Calculated properties

Formula, Space group, Case, Functional, Remark, Result, observed
BaSr3Hg2Bi4, Cm, -, PBEsol, -, avg. distance from Ba to its 8 NNs 3.526 angstrom; avg. distance from Sr to its 8 NNs 3.485 angstrom, -
Li2SrPbN2, No. 69, -, vdW-DF-C09, -, mean atomic volume 17.6 A^3/atom, -
VMoH, No. 8, -, SevenNet-0 (machine-learned potential), -, Voigt–Reuss–Hill shear modulus 29.42 GPa; E_Hill 84.82 GPa; isotropic Poisson ratio (VRH) 0.442; longitudinal acoustic velocity (polycrystalline average) 5.978 km s⁻¹; transverse sound velocity vt of the polycrystalline aggregate 1.933 km s⁻¹; elastic-constant Debye temperature TD 300.2 K, -
Na3SbO3, No. 217, "neutral lithium interstitial defect, 28 atoms per supercell", PBEsol, -, largest displacement magnitude among host-lattice atoms 0.372 angstrom, -
PtMo3Te2Se6, No. 6, -, rVV10, doubtful: the cell and its end members may not have kept one structure, mixing enthalpy with respect to Pmm2 PtMo3Te8 and Pmm2 PtMo3Se8 -13.72 meV/atom, -
GeSi2 (11-20) surface, No. 156, H-capped slab of thickness 3.9 Å, HSE03, -, valence band maximum below the vacuum level 5.39 eV, -
2H-Si0.5Ge0.5 (10-10) surface, -, H-capped slab of thickness 10.2 Å, PBEsol, -, surface energy γ relative to the bulk crystal and gas-phase H2 0.243 J/m2, -
TiNb2TaC4, No. 10, "neutral niobium vacancy (site 1 of 2), 32 atoms per supercell", r2SCAN, -, mean outward relaxation of the nearest neighbours around the defect 0.043 angstrom; largest displacement magnitude among host-lattice atoms 0.091 angstrom, -
ordered Al0.5Ga0.5H3, No. 74, "neutral hydrogen vacancy (next to 1 Al and 1 Ga), 32-atom supercell, elemental reference states", PW91, doubtful: it includes the strain energy of another functional's geometry, ΔEf 0.81 eV, -
ordered Cd0.2Hg0.8Te, No. 119, -, PBE, doubtful, Voigt–Reuss–Hill shear modulus 12.18 GPa; E_Hill 32.67 GPa; elastic stiffness constant C11 55.12 GPa; elastic stiffness constant C12 18.75 GPa; elastic stiffness constant C13 29.48 GPa; elastic stiffness constant C33 42.87 GPa, "Cd0.2Hg0.8Te (alloy, F-43m): Young's modulus 48.1 GPa (single crystal, (111) face, Bridgman-grown)"
AuCuSn8 (010) surface, No. 21, 11.6 Å thick film, r2SCAN, doubtful: it includes the strain energy of another functional's geometry, surface energy per unit area 0.39 J/m2, -
In2AlN3, P3m1, "neutral In vacancy (site 1 of 2), 24-atom cell", PBEsol, -, M_tot per cell 3 Bohr magnetons; maximum local spin moment 0.468 Bohr magnetons, -
ordered Sn0.2Si0.8C, No. 119, "nitrogen replacing carbon (site 1 of 3), sublattice concentration 1/25", PBE, -, "a 3.180 angstrom; cell length c 22.70 angstrom; ⟨dNN⟩ (dopant site, 4-fold coordination) 1.947 angstrom; volume change per atom -0.493 %", -
Ta3Ge5Si, C2, -, PET-OMAD-S (machine-learned potential), -, compression modulus 164 GPa, -
Si6SnC5, P31m, -, SevenNet-l3i5 (machine-learned potential), -, compression modulus 114 GPa, -
ordered W0.75Mo0.25S2, No. 8, "sheet, layer count 2", PBE+D3(BJ), -, cleavage energy Ecl 0.57 J/m2, -
lutetium tantalate (010) surface, No. 7, 10.1 Å thick film, revPBE, -, valence band maximum below the vacuum level 7.05 eV, -
zinc-blende indium bismuthide, -, "mercury replacing indium, sublattice concentration 1/16", PBEsol, doubtful, ΔE_sub 0.25 eV, -
Ge2SiN4, Cc, -, PBE, -, a 6.787 angstrom; unit cell dimension b 9.525 angstrom; cell length c 5.834 angstrom, -
titanium(IV) sulfide, No. 164, "sheet, 1L nanosheet", r2SCAN, -, valence band maximum below the vacuum level 5.89 eV, -
trinickel tetrasulfide, No. 141, "neutral antisite sulfur on the nickel sublattice (4-fold site), 28-atom supercell, S-rich conditions", SevenNet-0 (machine-learned potential), doubtful, ΔEf 1.65 eV, -
W2Mo (110) surface, No. 67, 5.1 Å thick film, PBE, -, density of states N(E) averaged over approximately EF ± 0.2 eV 1.029 states/eV per atom, -
hcp lanthanum (0001) surface, -, 9.1 Å thick film, WC, "doubtful: the average over energy may be far from the value at the Fermi level itself, and can even change the other way", density of states N(E) averaged over approximately EF ± 0.2 eV 2.341 states/eV per atom, -
sodium carbide (110) surface, No. 142, 7.1 Å thick film, PBE0@PBE, -, valence band maximum below the vacuum level 6.26 eV, -
KHg2, -, "(110) film, approx. thickness 11 Å, In instead of the outermost Hg", LDA, -, work function Φ 3.31 eV, -
Sc6AlInN8, No. 6, -, LDA, doubtful, electron band mass 0.34 m_0, -
ordered In0.5Ga0.5P (11-20) surface, No. 156, 4.0 Å thick film, LAK, -, theoretical smallest valence-to-conduction band gap at the same k-point 2.383 eV, "bulk In0.5Ga0.5P (alloy, F-43m): band gap 1.9 eV (298 K, direct, random alloy (disordered Ga/In))"
CsRbAgInBr6, No. 216, "magnesium replacing silver, sublattice concentration 1/4", LDA, doubtful: it includes the strain energy of another functional's geometry, ΔE_sub -2.78 eV, -
theta-aluminum oxide, -, -, PBE, -, a 11.93 angstrom; unit cell dimension b 2.941 angstrom; cell length c 5.670 angstrom, "a = 11.854, b = 2.904, c = 5.622 Å (neutron powder diffraction, on the paper's own axes)"
NbWS2Se2, No. 8, -, PBE+D3(BJ), -, mean atomic volume 19.1 A^3/atom, -
ordered AlP0.5As0.5, No. 8, -, r2SCAN, -, D_calc 3.067 g/cm^3; nearest-neighbor distance averaged over all atoms 2.391 angstrom; a 20.48 angstrom; unit cell dimension b 3.941 angstrom; cell length c 6.825 angstrom; β (conventional cell) 109.5 deg, -
ordered Ge0.25Si0.75, No. 156, "gallium replacing germanium (next to 1 Ge and 3 Si), sublattice concentration 1/9", PBE, -, ΔE_sub 0.32 eV, -